- tetragonal Fe5B3 (I4/mcm), double counting: fixed, kelvin: 600: r2SCAN+DMFT at 600 K with a fixed double counting, paramagnetic DMFT bandgap Eg in the PM phase 0.0 eV
- orthorhombic AuGaSiO5 (Pmma): DFT (r2SCAN) atomic volume 12.5 Å3/atom
- orthorhombic ThZr3Pt4 (Pmm2): DFT (r2SCAN) heat of formation -1.18 eV atom⁻¹
- β-Fe2O(PO4): hybrid DFT (HSE06) largest local moment 3.84 μ_B, saturation magnetization 0.00 T, min(E_non-FM) − EFM -50 meV per magnetic atom; vs measured: Fe2O(PO4) (Pnma): ordered moment = 4.22 μB (for Fe, the larger of two iron sites, at 12.1 K)
- Fe3Rh4 (C2/m): DFT (r2SCAN) bulk modulus 210 GPa
- orthorhombic DyPtAu (021) (Cmcm): DFT (r2SCAN) surface formation energy 1.29 J/m2
- Sr2HfS4 (Pbam): a learned potential, quasi-harmonic to first order, on a structure that the potential relaxed and DFT didn't αL (directional avg., 300 K, ML potential) 12.9 ppm/°C, mean linear thermal expansion coefficient from 300 to 1000 K predicted by a machine-learning potential 13.5 ppm/°C, Grüneisen parameter γ at 300 K (MLIP) 1.49, constant-volume temperature derivative of pressure at 300 K from a machine-learned force field 2.33 MPa/K, a-axis CTE at 300 K (MLIP) 9.9 ppm/°C, αb (300 K, MLIP) 15.9 ppm/°C
- cubic NbAl12 (Im-3): anisotropic Eliashberg theory in r2SCAN anisotropic Eliashberg Tc (r2SCAN) 8.6 K
- monoclinic SrSn2Se5 (P21/m): DFT (r2SCAN) total magnetic moment per atom 0.00 μB/atom
- rhombohedral ScRhW3O12 (R-3), start: HSE06: G0W0@HSE06 minimum direct energy gap Eg from HSE06-based G₀W₀ 4.76 eV, smallest vertical gap relative to the band gap Eg, both from HSE06-based G₀W₀ 0.00 eV
- hexagonal Ba2FeCrO5 (P-6m2): r2SCAN+U crystal density 5.37 g/cm³, energy relative to competing phases -7 meV per atom
- monoclinic Mn2VO5 (C2/c): r2SCAN+U maximum altermagnetic splitting ΔE_max 0.26 eV, average altermagnetic spin splitting 0.080 eV, energy of the lowest non-altermagnetic order relative to the lowest altermagnetic order 3.3 meV per magnetic atom
- monoclinic La4SbO4I (C2/m): G0W0@r2SCAN, before the exciton computed Eg (G0W0, no excitonic correction) 1.14 eV
- tetragonal ZrNbFe2Co2Ga2 (101) (P-4m2): r2SCAN+rVV10 surface formation energy 2.44 J/m2
- tetragonal Ti4ON4 (I4/m): DFT (r2SCAN) shear modulus G 169 GPa, Young's modulus of elasticity 415 GPa
- orthorhombic ScFe4Si2 (Pnnm), double counting: fixed, bands: r2scan, kelvin: 600: r2SCAN+DMFT at 600 K with a fixed double counting magnetic-ion share of the DMFT DOS at the gap edge where that share is smaller (0 if gapless or if a wide band sets the gap) 0.00 %
- trigonal TaOsC (P3): DFT (PBEsol) total magnetic moment per atom 0.00 μB/atom
- trigonal bismuth uranate (P-3m1): r2SCANh heat of formation -2.20 eV atom⁻¹
- tetragonal MgMn2Pd3 (P4/mmm): DFT (r2SCAN) heat of formation -0.57 eV atom⁻¹
- orthorhombic Cu4TeSe5 (100) (Pmmn): DFT (r2SCAN) surface formation energy 0.25 J/m2
- monoclinic Ba2(AsO4)F (C2/m): r2SCAN+rVV10 crystal density 5.49 g/cm³, energy relative to competing phases 16 meV per atom, E_coh 5.35 eV atom⁻¹
- SnMo2O6 (Cmmm): r2SCAN+U+rVV10 heat of formation -2.03 eV atom⁻¹
- HgVTe2 (P63/mmc): DFT (r2SCAN) bulk modulus 23 GPa
- monoclinic ZnFeO2 (Cm): r2SCAN+U computed smallest valence-to-conduction band separation at the same k-point 0.38 eV